Within DFT-PBEsol, Hg2SnGeAs2P2 [C2] is found to have a cell volume per atom of 25 Å3/atom.

Al4RhRu3 [Fmmm] was studied in PET-OMat-S (machine-learned potential), where its cell volume per atom equals 14 Å3/atom.

F4Pt [I4_1md] was studied in SCAN+rVV10, where its cell volume per atom equals 12 Å3/atom. In experiments on F4Pt (Fdd2), the volume is 12.71 Å³/atom (293 K, diffraction).

Within HISS, Ag2Al2Ca [P4/nmm] is found to have a cell volume per atom of 21 Å3/atom.

Within r²SCAN+D3(BJ), Ti3NbAl6Pt6 [Pmm2] is found to have a cell volume per atom of 15 Å3/atom.

ordered CsBa0.5Sr0.5TeF [P4mm] was studied in DFT-HSE06, where its cell volume per atom equals 33 Å3/atom.

La2Ru2SnSi [P4mm] was studied in DFT-HSE06, where its cell volume per atom equals 23 Å3/atom.

Within DFT-PBEsol, AgFr3K2Sb2 [R-3m] is found to have a cell volume per atom of 41 Å3/atom.